Relaxed structures from a DFT study of Gd on Pb's site in PbZrO3 (Pbam)

They can include metastable forms and reference structures, such as a clean host or a free molecule. Learned potentials proposed many of the starting structures, and made any amorphous part.

A periodic cell (GdO96Pb31Zr32, atomic moments summing to 0.6 μB), relaxed in r2SCAN:
160
Lattice="0 11.8259 -8.2202 0 -11.8259 -8.2202 -11.8314 0 -8.2202" pbc="T T T"
Zr -10.302 -1.43 -22.569
O -9.105 0.258 -22.269
Gd -10.753 1.496 -20.56
O -10.466 -1.881 -20.55
O -10.134 3.806 -20.549
O -9.242 0.429 -19.107
O -5.943 0.012 -18.866
O -11.812 -5.892 -18.648
Zr -10.406 -7.38 -18.489
Zr -10.241 -1.363 -18.541
Zr -7.518 1.432 -18.534
Zr -10.368 4.416 -18.513
O -11.524 2.697 -18.407
O -9.076 -3.092 -18.279
O -6.119 -2.8 -18.317
O -5.723 2.816 -18.282
O -8.607 3.147 -18.215
Pb -7.33 -1.428 -16.646
Pb -7.627 -7.44 -16.459
Pb -10.088 -4.352 -16.475
O -10.606 -1.069 -16.478
O -4.731 -1.137 -16.452
O -7.127 1.165 -16.455
Pb -4.726 1.528 -16.502
O -10.092 4.697 -16.455
Pb -10.584 -10.298 -16.442
O -10.078 -7.108 -16.42
O -7.691 -4.78 -16.434
Pb -10.59 1.567 -16.408
Pb -7.63 4.361 -16.427
O -7.695 7.047 -16.446
Pb -10.064 7.481 -16.406
O -3.072 -3.039 -14.687
O -8.996 8.84 -14.667
O -8.59 -8.663 -14.632
O -9.047 -3.077 -14.647
O -11.603 2.791 -14.57
O -5.701 2.808 -14.641
O -8.652 3.115 -14.594
O -2.709 3.143 -14.591
O -11.509 -9.14 -14.483
Zr -7.46 -10.363 -14.372
Zr -10.371 -7.404 -14.368
Zr -4.5 -7.37 -14.391
Zr -7.332 -4.419 -14.386
O -5.951 -2.962 -14.42
Zr -10.289 -1.456 -14.381
Zr -4.407 -1.475 -14.421
Zr -7.437 1.464 -14.379
Zr -1.547 1.46 -14.383
Zr -4.488 4.443 -14.382
Zr -10.405 4.47 -14.383
Zr -7.336 7.367 -14.382
O -6.003 -5.998 -14.232
O -8.894 0.034 -14.245
O -2.962 0.016 -14.202
O -5.919 5.902 -14.236
O -8.909 5.953 -14.051
O -2.995 -5.862 -14.018
O -5.904 0.003 -13.974
O -2.977 5.957 -14.017
O -8.922 -5.913 -13.934
O -0.026 0.004 -13.869
Pb -7.642 -7.376 -12.356
Pb -4.775 -10.316 -12.313
O -7.191 -9.936 -12.339
O -4.282 -7.738 -12.333
Pb -1.805 -7.35 -12.35
Pb -10.035 -4.451 -12.334
Pb -4.126 -4.408 -12.339
O -7.591 -4.072 -12.317
O -1.622 -4.089 -12.334
O -10.499 -1.808 -12.329
O -4.523 -1.807 -12.314
Pb -7.04 -1.498 -12.347
Pb -1.225 -1.428 -12.299
Pb -4.739 1.436 -12.345
Pb -10.677 1.51 -12.345
O -7.229 1.857 -12.329
O -1.296 1.871 -12.328
O -10.186 4.088 -12.328
O -4.291 4.095 -12.333
Pb -7.723 4.411 -12.331
Pb -1.781 4.423 -12.35
Pb -4.099 7.365 -12.337
O -7.549 7.729 -12.332
O -4.59 10.015 -12.333
Pb -7.029 10.295 -12.306
Pb -10.031 7.42 -12.246
O -0.04 -0.004 -10.769
O -8.913 -5.911 -10.691
O -2.97 5.949 -10.657
O -2.945 -5.904 -10.642
O -5.905 0.004 -10.65
O -8.874 5.919 -10.623
O -0.01 5.849 -10.477
O -5.931 -5.918 -10.431
O -8.873 0.011 -10.428
O -2.943 0.011 -10.434
O -5.906 5.914 -10.421
Zr -1.532 -10.349 -10.274
Zr -4.494 -7.37 -10.279
Zr -7.35 -4.452 -10.28
Zr -1.403 -4.42 -10.276
Zr -10.287 -1.45 -10.266
Zr -4.363 -1.459 -10.275
Zr -7.442 1.466 -10.278
Zr -1.529 1.483 -10.271
Zr -4.479 4.445 -10.283
Zr -7.324 7.366 -10.268
Zr -1.394 7.357 -10.29
Zr -4.372 10.361 -10.261
O -11.638 2.818 -10.071
O -8.669 3.105 -10.063
O -2.729 3.131 -10.061
O -2.773 -8.729 -10.03
O -9.055 -3.073 -9.986
O -3.113 -3.074 -10.004
O -6.093 -2.833 -10.036
O -0.142 -2.795 -10.026
O -5.721 2.83 -10.008
O -3.114 8.757 -10.016
O -0.159 8.986 -9.993
O -1.148 -10.645 -8.2
Pb -1.749 -7.419 -8.249
O -4.12 -7.058 -8.221
O -1.742 -4.784 -8.217
Pb -4.149 -4.367 -8.194
Pb -7.104 -1.572 -8.219
Pb -1.174 -1.541 -8.225
O -10.634 -1.058 -8.197
O -4.732 -1.133 -8.22
O -7.123 1.147 -8.21
O -1.142 1.203 -8.232
Pb -4.711 1.522 -8.206
Pb -1.736 4.418 -8.199
O -4.112 4.776 -8.22
O -1.761 7.023 -8.228
Pb -4.139 7.465 -8.222
Pb -1.217 10.279 -8.234
O -0.135 -2.85 -6.465
O -3.098 -3.059 -6.422
O -6.052 -2.868 -6.434
O -5.685 2.789 -6.402
O -2.731 3.14 -6.388
O -0.136 9.007 -6.444
Zr -1.393 -4.459 -6.158
Zr -4.368 -1.459 -6.164
Zr -1.537 1.479 -6.161
Zr -1.41 7.407 -6.162
O -0.021 -5.985 -5.957
O -2.989 0.045 -6.042
O -0.048 5.88 -6.022
O -5.99 -0.05 -5.816
O -0.03 -0.029 -5.81
O -1.602 -4.06 -4.112
Pb -1.151 -1.442 -4.093
O -1.333 1.819 -4.109
O -0.022 -0.02 -2.419
O -2.972 0.024 -2.193

A periodic cell (GdO48Pb15Zr16, charge -1), relaxed in r2SCAN with forces of up to 0.14 eV/Å left:
80
Lattice="-5.9157 0 8.2202 5.9157 0 8.2202 0 11.8259 0" pbc="T T T"
O -0.226 9.018 1.84
Zr -1.408 7.347 2.035
Zr -1.491 1.466 2.084
O 0.02 5.862 2.134
O 0.32 2.649 2.217
O 0.046 0.014 2.598
Pb 1.806 7.39 3.978
O 1.735 3.908 4.075
Pb -1.818 4.432 4.085
O -1.61 7.705 4.082
O 1.367 9.947 4.115
Pb -1.19 10.369 4.08
Gd 1.1 1.596 4.179
O -1.363 1.829 4.158
O -0.038 11.814 5.661
O -2.969 5.949 5.793
O 2.868 5.994 5.802
O 2.665 0.276 5.941
O -0.044 5.844 5.996
O -2.951 11.819 5.998
Zr 4.376 1.459 6.079
Zr 1.472 4.459 6.149
Zr -1.398 7.375 6.138
Zr 1.515 10.386 6.121
Zr -1.546 1.438 6.184
O 0.365 2.651 6.151
Zr -4.391 10.399 6.153
O 3.279 3.245 6.326
Zr -4.476 4.437 6.285
O -3.124 8.755 6.28
O -0.137 9.002 6.415
O -2.749 3.098 6.466
O 2.865 8.873 6.499
Pb 4.743 10.171 8.147
O -1.048 1.188 8.193
Pb 1.294 1.542 8.164
O 4.621 1.546 8.207
Pb -4.716 1.907 8.207
Pb 4.441 4.211 8.207
Pb -1.637 4.491 8.197
O 1.52 4.491 8.208
O -3.832 5.152 8.218
O 4.17 7.113 8.211
O -1.709 7.184 8.212
Pb -4.162 7.535 8.181
Pb 1.801 7.502 8.221
Pb -1.18 10.241 8.242
O -4.678 10.469 8.215
O 1.166 10.761 8.206
O -2.779 3.068 9.804
O 2.773 8.766 9.981
O -0.166 8.997 10.021
O -3.152 8.711 10.139
Zr -1.542 1.46 10.25
O 3.186 3.096 10.215
Zr -4.43 4.418 10.161
O 0.189 2.786 10.334
Zr 1.453 4.466 10.256
Zr -1.409 7.355 10.29
Zr -4.385 10.389 10.268
Zr 1.545 10.397 10.279
O 0.006 5.904 10.402
O -2.972 11.818 10.433
O 3.032 11.788 10.389
O 2.922 5.955 10.594
O -0.053 11.799 10.627
O -2.94 5.885 10.685
Pb -1.16 10.363 12.244
Pb 1.306 1.729 12.262
O -1.827 1.793 12.264
O -1.61 7.744 12.337
O 1.295 10.013 12.312
O 1.73 4.127 12.373
Pb -1.767 4.322 12.41
Pb 1.832 7.39 12.395
O 0.17 2.728 14.077
O -0.179 11.709 14.091
O -0.058 5.822 14.331
Zr -1.431 7.356 14.369
O -0.14 8.92 14.62

A periodic cell (GdO48Pb15Zr16, charge -1), relaxed in r2SCAN:
80
Lattice="-5.9157 0 8.2202 5.9157 0 8.2202 0 11.8259 0" pbc="T T T"
O -0.064 3.001 1.571
Zr -1.414 7.337 2.044
O -0.313 9.153 1.96
Zr -1.438 1.437 2.112
Zr 1.438 4.418 2.078
O 0.168 6.094 2.166
O 0.288 0.249 2.572
Pb 1.774 7.434 3.967
O -1.14 1.921 4.12
O 0.92 4.074 4.096
O -1.62 7.717 4.131
O 1.297 9.918 4.138
Pb -1.185 10.29 4.06
Pb -1.566 4.315 4.202
Gd 1.28 1.69 4.357
O 2.913 3.031 5.502
O 2.745 0.227 5.821
O -0.04 11.809 5.774
O -3.005 0.072 6.003
O 2.817 5.983 6.005
O -3.127 6.077 5.973
Zr 1.458 4.473 6.113
O -0.257 5.693 6.148
Zr -1.5 1.45 6.228
Zr 4.325 1.522 6.248
O -2.649 3.213 6.189
Zr -1.468 7.394 6.162
Zr -4.387 10.366 6.177
Zr 1.513 10.387 6.156
O 0.326 2.633 6.347
O 2.851 8.869 6.408
O -3.008 8.865 6.525
O -0.123 8.938 6.456
Pb -1.557 4.489 8.089
Pb -4.19 7.408 8.105
Pb -4.719 1.477 8.238
Pb 1.659 1.842 8.222
O 1.516 4.384 8.224
O 4.178 7.338 8.242
Pb 1.806 7.538 8.174
Pb 4.697 10.206 8.189
Pb -1.189 10.294 8.221
O 1.246 10.596 8.23
O 4.864 0.858 8.297
O -1.527 1.334 8.271
Pb 4.221 4.083 8.277
O -4.03 4.587 8.275
O -1.763 7.03 8.266
O -4.675 10.631 8.284
O 2.659 8.692 10.144
O -0.304 9.094 10.125
O -0.261 3.186 10.235
O -3.265 8.613 10.156
Zr -1.535 1.488 10.307
O 2.996 2.978 10.253
Zr 1.425 4.451 10.335
Zr -1.443 7.355 10.303
Zr -4.367 10.393 10.323
Zr 1.556 10.424 10.281
O 0.127 6.095 10.432
O 3.138 11.708 10.472
O 2.926 5.941 10.567
O -2.765 11.619 10.582
O 0.059 0.072 10.651
O -3.211 2.711 10.669
O -2.884 5.739 10.686
Pb -1.479 4.228 12.24
Pb 1.747 7.384 12.162
Pb -1.185 10.388 12.24
O 1.369 10.052 12.348
O -1.138 1.765 12.408
O 1.354 4.162 12.39
O -1.673 7.709 12.355
Pb 1.159 1.426 12.46
O -0.019 0.007 14.136
Zr 1.445 4.474 14.418
O -0.062 5.868 14.401
Zr -1.425 7.355 14.382
O -0.063 8.911 14.628
O 0.09 2.871 14.745

A periodic cell (GdO48Pb15Zr16, atomic moments summing to 0.5 μB), relaxed in r2SCAN:
80
Lattice="-5.9157 0 8.2202 5.9157 0 8.2202 0 11.8259 0" pbc="T T T"
O -0.115 8.944 1.765
Zr -1.396 7.351 2.045
O 0.349 2.609 2.117
O -0.08 5.787 2.272
O -0.057 11.789 2.548
Pb -1.788 4.354 3.975
Gd 1.089 1.505 4.102
O -1.324 1.858 4.117
O 1.709 3.852 4.09
Pb 1.786 7.378 4.082
O -1.668 7.71 4.083
O 1.354 9.949 4.088
Pb -1.201 10.37 4.129
O -0.036 11.805 5.633
O 2.87 5.963 5.745
O 2.716 0.268 5.789
O -0.037 5.843 5.945
O -3.079 6.037 5.892
O -2.976 0.041 5.994
Zr 4.388 1.466 6.132
Zr -1.387 7.37 6.126
Zr 1.545 10.393 6.108
Zr -1.532 1.472 6.164
O 0.381 2.614 6.153
Zr 1.429 4.414 6.15
Zr -4.451 4.463 6.191
Zr -4.378 10.402 6.156
O 3.294 3.217 6.287
O -2.74 3.118 6.379
O -3.079 8.822 6.414
O 2.887 8.862 6.442
O -0.124 8.999 6.353
O -1.126 1.158 8.193
O 4.719 1.366 8.21
Pb 1.24 1.5 8.207
Pb -4.666 1.738 8.208
O -4.8 4.245 8.231
Pb 4.285 4.406 8.2
Pb -1.652 4.466 8.187
O 1.779 4.621 8.183
O 4.174 7.025 8.203
O -1.648 7.211 8.192
Pb -4.079 7.548 8.163
Pb -1.175 10.193 8.226
Pb 4.765 10.2 8.178
O -4.688 10.686 8.229
O 1.217 10.748 8.17
Pb 1.791 7.5 8.257
O -2.708 3.138 9.938
O 2.848 8.809 9.96
O -3.033 8.875 9.987
O -0.057 8.898 9.964
Zr -1.545 1.474 10.246
O 0.292 2.697 10.189
O 3.252 3.18 10.173
Zr 1.41 4.449 10.222
Zr 4.394 1.46 10.267
Zr -4.436 4.418 10.272
Zr -1.409 7.376 10.277
Zr -4.38 10.409 10.281
Zr 1.539 10.381 10.268
O 2.913 0.06 10.381
O -0.072 5.838 10.378
O -0.156 11.684 10.54
O -3.186 0.249 10.625
O -3.071 6.002 10.589
O 2.856 6 10.56
Pb 1.172 1.668 12.306
O -1.357 1.804 12.287
O 1.644 4.113 12.316
Pb 1.806 7.372 12.319
O -1.619 7.757 12.318
O 1.304 10.017 12.317
Pb -1.174 10.409 12.287
Pb -1.732 4.373 12.457
O -0.184 11.662 14.1
O -0.116 5.788 14.202
O 0.265 2.696 14.33
Zr -1.419 7.368 14.358
O -0.063 8.861 14.716

A periodic cell (GdO48Pb15Zr16, charge +1), relaxed in HSE06:
80
Lattice="-5.9157 0 8.2202 5.9157 0 8.2202 0 11.8259 0" pbc="T T T"
O -0.151 8.978 1.801
O 0.311 2.691 1.975
Zr 1.434 4.426 2.073
Zr -1.399 7.346 2.061
O -0.032 5.839 2.225
O -0.038 11.822 2.534
Gd 1.077 1.484 4.107
O -1.288 1.848 4.107
O 1.689 3.851 4.106
Pb -1.831 4.39 4.103
Pb 1.836 7.384 4.11
O -1.636 7.687 4.108
O 1.312 9.981 4.107
Pb -1.163 10.36 4.108
O -0.037 11.823 5.681
O 2.735 0.237 5.814
O 2.899 5.939 5.768
O -3.012 5.958 5.842
O -2.998 0.037 6.021
O -0.027 5.844 5.987
Zr 1.435 4.426 6.14
Zr 1.533 10.39 6.131
Zr -1.559 1.456 6.151
Zr 4.357 1.463 6.159
O 0.309 2.694 6.237
Zr -1.397 7.344 6.155
Zr -4.377 10.377 6.16
O -2.723 3.127 6.322
O 3.225 3.154 6.369
O -3.105 8.787 6.414
O 2.841 8.839 6.411
O -0.152 8.979 6.413
O -1.196 1.255 8.206
O 4.718 1.253 8.23
Pb -4.741 1.536 8.206
Pb 1.176 1.537 8.223
Pb -1.785 4.37 8.216
Pb 4.131 4.37 8.216
O -4.164 4.633 8.235
O 1.75 4.632 8.199
O -1.767 7.065 8.218
O 4.15 7.067 8.217
Pb -4.108 7.52 8.194
Pb 1.808 7.522 8.244
Pb -1.149 10.198 8.228
Pb 4.765 10.196 8.206
O -4.711 10.715 8.244
O 1.205 10.718 8.19
O -3.072 8.841 10.023
O 2.816 8.793 10.017
O -0.109 8.916 9.961
O 0.238 2.766 10.136
O 3.197 3.132 10.115
O -2.686 3.157 10.067
Zr -1.559 1.462 10.275
Zr 4.358 1.457 10.282
Zr 1.411 4.458 10.263
Zr -1.41 7.366 10.283
Zr -4.383 10.389 10.303
Zr 1.539 10.377 10.275
O 2.913 0.042 10.415
O -0.057 5.853 10.397
O -3.181 0.236 10.619
O 2.899 5.962 10.591
O -0.125 11.734 10.572
O -3.021 5.942 10.666
Pb 1.109 1.608 12.32
O -1.315 1.823 12.327
O 1.626 4.109 12.327
Pb -1.784 4.418 12.323
Pb 1.849 7.364 12.334
O -1.609 7.729 12.327
O 1.29 10.033 12.327
Pb -1.123 10.393 12.33
O -0.124 11.735 14.084
O -0.05 5.859 14.257
Zr 1.411 4.456 14.39
Zr -1.41 7.364 14.372
O 0.231 2.771 14.524
O -0.113 8.918 14.689

A periodic cell (GdO48Pb15Zr16, net moment 1 μB), relaxed in HSE06 with forces of up to 0.11 eV/Å left:
80
Lattice="-5.9157 0 8.2202 5.9157 0 8.2202 0 11.8259 0" pbc="T T T"
O 0.315 2.688 1.961
Zr -1.38 7.388 2.044
O 0.003 8.841 2.033
Zr 1.425 4.437 2.072
O -0.094 5.779 2.243
O -0.034 11.808 2.566
Pb -1.823 4.422 4.03
Gd 1.095 1.482 4.093
O -1.295 1.85 4.108
O 1.693 3.855 4.105
Pb 1.793 7.453 4.101
O -1.677 7.659 4.116
O 1.447 10.014 4.127
Pb -1.149 10.345 4.142
O 2.599 0.428 5.624
O -0.045 11.805 5.694
O 2.91 5.929 5.771
O -3.008 5.947 5.852
O -2.969 0.019 5.992
O -0.015 5.857 5.988
Zr -1.554 1.467 6.142
Zr 1.44 4.433 6.143
Zr 1.604 10.461 6.124
Zr 4.32 1.429 6.157
Zr -1.388 7.348 6.152
Zr -4.371 10.381 6.179
O 0.29 2.717 6.253
O -2.762 3.095 6.35
O 3.241 3.166 6.36
O -3.119 8.777 6.407
O 2.812 8.783 6.45
O -0.136 8.982 6.37
Pb 4.517 10.32 7.978
O -1.198 1.248 8.202
O 4.718 1.265 8.232
Pb -4.742 1.553 8.192
Pb 1.162 1.572 8.241
Pb -1.796 4.35 8.217
Pb 4.15 4.356 8.216
O -4.181 4.636 8.238
O 1.757 4.618 8.198
O 4.172 7.037 8.216
O -1.769 7.075 8.208
Pb -4.095 7.539 8.226
Pb 1.798 7.523 8.245
Pb -1.135 10.207 8.21
O -4.703 10.693 8.217
O 1.216 10.714 8.181
O 2.831 8.793 9.994
O -3.037 8.87 9.98
O -0.099 8.912 9.962
O 0.228 2.78 10.1
O 3.206 3.129 10.13
O -2.682 3.163 10.071
Zr -1.567 1.442 10.274
Zr 4.369 1.447 10.292
Zr 1.403 4.46 10.263
Zr -1.42 7.368 10.279
Zr -4.425 10.373 10.267
Zr 1.54 10.377 10.281
O 2.922 0.037 10.388
O -0.079 5.844 10.378
O -3.194 0.253 10.577
O 2.89 5.949 10.609
O -3.062 5.985 10.616
O -0.112 11.742 10.554
O -1.308 1.846 12.318
O 1.601 4.122 12.325
Pb -1.787 4.373 12.343
Pb 1.858 7.353 12.35
O -1.643 7.738 12.314
O 1.316 10.046 12.314
Pb 1.094 1.576 12.36
Pb -1.105 10.309 12.365
O -0.048 11.824 14.038
O -0.044 5.875 14.25
Zr 1.411 4.452 14.385
Zr -1.43 7.35 14.374
O 0.2 2.798 14.53
O -0.197 9.004 14.545

A periodic cell (GdO48Pb15Zr16, charge -1), relaxed in HSE06:
80
Lattice="-5.9157 0 8.2202 5.9157 0 8.2202 0 11.8259 0" pbc="T T T"
O -0.128 8.972 1.866
O 0.253 2.721 1.951
Zr 1.44 4.405 2.049
Zr -1.381 7.331 2.05
O 0.004 5.85 2.217
O -0.059 11.776 2.555
Pb -1.311 10.393 4.022
Gd 1.063 1.498 4.143
O -1.305 1.828 4.108
O 1.681 3.84 4.102
Pb 1.751 7.479 4.117
O -1.696 7.655 4.083
O 1.726 9.999 4.069
Pb -1.836 4.446 4.21
O -0.026 11.779 5.621
O 2.712 0.26 5.848
O -3.006 5.92 5.795
O 2.854 5.98 5.813
O -0.102 5.77 5.931
O -2.974 0.006 6.023
Zr -1.557 1.42 6.149
Zr 4.342 1.413 6.146
Zr 1.419 4.439 6.136
O 0.061 8.803 6.074
Zr -1.385 7.406 6.165
Zr 1.484 10.371 6.16
O 0.291 2.689 6.27
O -2.731 3.095 6.299
O 3.225 3.147 6.347
O -3.1 8.736 6.42
O 2.9 8.85 6.479
Pb -4.757 1.535 8.131
O -1.232 1.246 8.209
O 4.712 1.223 8.222
Pb -1.756 4.317 8.207
Pb 4.109 4.343 8.184
O -4.169 4.597 8.219
O 1.734 4.635 8.183
O -1.711 6.989 8.193
O 4.167 7.06 8.207
Pb -4.157 7.524 8.156
Pb 1.849 7.553 8.184
O 1.313 10.63 8.197
Pb 1.141 1.542 8.299
Pb 4.812 10.193 8.259
O -4.631 10.715 8.264
Pb -1.534 10.304 8.593
O -3.125 8.707 9.896
O 3.114 3.047 10.043
O 2.813 8.747 10
O 0.159 2.827 10.082
O -2.659 3.175 10.062
Zr -1.466 7.291 10.243
O -0.22 9.02 10.209
Zr -1.633 1.373 10.283
Zr 4.377 1.473 10.278
Zr 1.408 4.437 10.271
Zr 1.556 10.38 10.251
Zr -4.272 10.519 10.33
O -0.042 5.871 10.408
O 3.03 11.779 10.451
O 0.098 0.076 10.558
O 2.925 5.922 10.568
O -2.99 5.896 10.658
O -3.484 0.628 10.761
Pb -1.366 10.242 11.993
Pb 1.087 1.498 12.31
O -1.304 1.785 12.317
O 1.598 4.107 12.318
Pb -1.798 4.321 12.279
Pb 1.863 7.38 12.289
O -1.705 7.766 12.312
O 1.555 10.047 12.325
O -0.01 -0.001 14.143
O -0.077 5.863 14.239
Zr -1.428 7.386 14.348
Zr 1.499 10.362 14.322
Zr 1.384 4.461 14.369
O 0.183 2.819 14.547
O -0.063 8.888 14.733

A periodic cell (GdO48Pb15Zr16, net moment 1 μB), relaxed in HSE06:
80
Lattice="-5.9157 0 8.2202 5.9157 0 8.2202 0 11.8259 0" pbc="T T T"
O -0.146 8.976 1.844
O 0.294 2.713 1.962
Zr 1.442 4.429 2.066
Zr -1.396 7.342 2.051
O -0.012 5.855 2.213
O -0.036 11.809 2.492
Pb -1.097 10.31 4.047
Gd 1.093 1.484 4.105
O -1.302 1.84 4.1
O 1.691 3.851 4.103
Pb -1.827 4.412 4.149
Pb 1.81 7.467 4.062
O -1.671 7.656 4.093
O 1.41 10.009 4.077
O -0.024 11.814 5.65
O 2.74 0.235 5.849
O -3.022 5.94 5.818
O 2.876 5.954 5.796
O -0.088 5.78 5.983
O -2.996 0.032 6.071
Zr -1.546 1.439 6.135
Zr 4.353 1.446 6.149
Zr 1.426 4.436 6.133
Zr -4.372 10.371 6.148
O 0.308 2.689 6.247
Zr -1.372 7.381 6.161
O -0.006 8.846 6.191
Zr 1.496 10.375 6.162
O -2.713 3.118 6.314
O 3.223 3.145 6.369
O -3.09 8.78 6.421
O 2.877 8.861 6.437
O -1.186 1.233 8.2
O 4.717 1.247 8.226
Pb 1.183 1.535 8.223
Pb -4.755 1.566 8.183
Pb -1.77 4.368 8.202
Pb 4.119 4.351 8.206
O -4.162 4.63 8.227
O 1.735 4.63 8.193
O -1.755 7.043 8.212
O 4.147 7.068 8.216
Pb -4.117 7.511 8.189
Pb 1.813 7.543 8.2
Pb 4.785 10.202 8.219
O -4.695 10.686 8.246
O 1.228 10.706 8.203
Pb -1.39 10.358 8.427
O -2.681 3.154 10.046
O -3.125 8.745 10.035
O 2.802 8.78 10.011
O 0.217 2.774 10.13
O 3.169 3.103 10.084
O -0.173 8.977 10.058
Zr -1.594 1.436 10.278
Zr 4.359 1.452 10.283
Zr 1.413 4.452 10.259
Zr -1.414 7.36 10.271
Zr 1.537 10.373 10.251
Zr -4.292 10.466 10.293
O 2.923 0.032 10.418
O -0.05 5.858 10.397
O 2.905 5.941 10.585
O -0.077 11.789 10.601
O -2.995 5.907 10.663
O -3.301 0.415 10.826
Pb 1.1 1.59 12.266
O -1.293 1.837 12.331
O 1.61 4.103 12.322
Pb -1.789 4.425 12.308
Pb 1.86 7.348 12.326
O -1.628 7.722 12.33
O 1.312 10.042 12.332
Pb -1.101 10.343 12.317
O -0.117 11.726 14.096
O -0.067 5.845 14.258
Zr 1.407 4.456 14.382
Zr -1.421 7.363 14.366
O 0.231 2.776 14.556
O -0.102 8.907 14.676

A periodic cell (GdO48Pb15Zr16, charge +1), relaxed in DD-RSH-CAM:
80
Lattice="-5.9157 0 8.2202 5.9157 0 8.2202 0 11.8259 0" pbc="T T T"
O -0.178 8.988 1.849
O 0.316 2.701 2.018
Zr 1.429 4.45 2.078
Zr -1.392 7.322 2.059
O -0.029 5.843 2.196
O -0.024 0.014 2.515
Gd 1.063 1.526 4.106
O -1.296 1.833 4.107
O 1.696 3.881 4.106
Pb -1.854 4.315 4.101
Pb 1.888 7.449 4.112
O -1.659 7.659 4.108
O 1.287 10.005 4.107
Pb -1.108 10.304 4.109
O -0.023 0.014 5.7
O 2.751 0.217 5.831
O 2.907 5.929 5.817
O -3.009 5.957 5.899
O -0.024 5.846 6.016
O -2.992 0.036 6.056
Zr -1.56 1.433 6.149
Zr 4.359 1.435 6.148
Zr 1.431 4.449 6.135
Zr 1.536 10.407 6.132
O 0.315 2.702 6.196
Zr -1.39 7.321 6.156
Zr -4.376 10.404 6.162
O -2.71 3.121 6.29
O 3.229 3.135 6.33
O -3.14 8.78 6.362
O 2.805 8.821 6.359
O -0.179 8.989 6.365
O -1.201 1.38 8.208
O 4.713 1.377 8.228
Pb -4.773 1.635 8.208
Pb 1.145 1.635 8.222
Pb -1.823 4.267 8.225
Pb 4.095 4.269 8.209
O -4.183 4.498 8.237
O 1.731 4.496 8.198
O -1.751 7.204 8.217
O 4.166 7.206 8.217
Pb -4.068 7.6 8.186
Pb -1.116 10.119 8.233
Pb 4.799 10.117 8.2
O -4.706 10.597 8.245
O 1.209 10.599 8.188
Pb 1.847 7.601 8.25
O -0.144 8.932 10.019
O -2.684 3.138 10.108
O 3.209 3.125 10.148
O -3.108 8.822 10.075
O 2.781 8.786 10.067
O 0.249 2.776 10.171
Zr -1.558 1.432 10.285
Zr 4.356 1.432 10.285
Zr 1.411 4.492 10.266
Zr -1.407 7.342 10.282
Zr -4.379 10.406 10.302
Zr 1.54 10.403 10.272
O 2.919 0.039 10.38
O -0.049 5.861 10.369
O 2.904 5.959 10.534
O -0.118 11.741 10.527
O -3.165 0.216 10.603
O -3.011 5.93 10.618
Pb 1.1 1.68 12.319
O -1.308 1.805 12.327
O 1.642 4.122 12.327
Pb -1.822 4.345 12.322
Pb 1.894 7.439 12.336
O -1.638 7.697 12.327
O 1.274 10.066 12.327
Pb -1.082 10.337 12.331
O -0.118 11.74 14.128
O -0.042 5.866 14.284
Zr 1.412 4.488 14.387
Zr -1.406 7.34 14.373
O 0.244 2.779 14.49
O -0.146 8.934 14.63

A periodic cell (GdO48Pb15Zr16, net moment 1 μB), relaxed in DD-RSH-CAM:
80
Lattice="-5.9157 0 8.2202 5.9157 0 8.2202 0 11.8259 0" pbc="T T T"
O 0.308 2.71 1.998
Zr -1.373 7.375 2.043
Zr 1.421 4.459 2.078
O -0.049 8.877 2.102
O -0.07 5.804 2.217
O -0.015 0.009 2.547
Pb -1.85 4.361 4.006
Gd 1.085 1.507 4.114
O -1.298 1.833 4.111
O 1.705 3.893 4.109
Pb 1.839 7.53 4.057
O -1.689 7.628 4.12
O 1.389 10.021 4.138
Pb -1.069 10.262 4.144
O 2.608 0.412 5.606
O -0.038 11.822 5.728
O 2.915 5.924 5.836
O -3.014 5.953 5.911
O -2.979 0.037 6.038
O -0.012 5.856 6.025
Zr -1.557 1.452 6.141
Zr 1.434 4.454 6.141
Zr 1.603 10.49 6.127
Zr 4.316 1.397 6.154
O 0.298 2.725 6.217
Zr -1.387 7.315 6.154
Zr -4.359 10.413 6.17
O -2.753 3.095 6.327
O 3.251 3.153 6.32
O -3.151 8.774 6.348
O -0.168 8.985 6.325
O 2.817 8.813 6.414
Pb 4.545 10.26 7.919
O -1.21 1.378 8.206
O 4.713 1.389 8.233
Pb -4.781 1.667 8.187
Pb -1.847 4.246 8.24
Pb 4.104 4.274 8.207
O -4.214 4.489 8.238
O 1.738 4.493 8.201
O 4.175 7.131 8.213
O -1.756 7.228 8.208
Pb -4.067 7.63 8.211
Pb 1.847 7.594 8.238
Pb -1.091 10.128 8.218
O -4.691 10.559 8.217
O 1.216 10.59 8.18
Pb 1.118 1.66 8.266
O 2.795 8.772 10.048
O -0.143 8.937 10.036
O 0.235 2.801 10.134
O -2.69 3.132 10.108
O -3.098 8.827 10.066
O 3.222 3.127 10.166
O 2.939 0.032 10.344
Zr -1.567 1.405 10.286
Zr 4.373 1.429 10.296
Zr 1.407 4.492 10.269
Zr -1.416 7.337 10.275
Zr -4.431 10.394 10.26
Zr 1.552 10.407 10.277
O -0.05 5.866 10.353
O -0.089 11.761 10.488
O -3.167 0.211 10.558
O 2.906 5.936 10.571
O -3.035 5.953 10.553
O -1.297 1.824 12.319
O 1.631 4.134 12.327
Pb 1.907 7.418 12.344
O -1.669 7.708 12.312
O 1.306 10.081 12.308
Pb 1.078 1.638 12.382
Pb -1.818 4.294 12.351
Pb -1.058 10.229 12.353
O -0.053 11.819 14.088
O -0.032 5.883 14.271
Zr 1.421 4.487 14.38
Zr -1.433 7.313 14.369
O 0.22 2.798 14.481
O -0.23 9.014 14.475
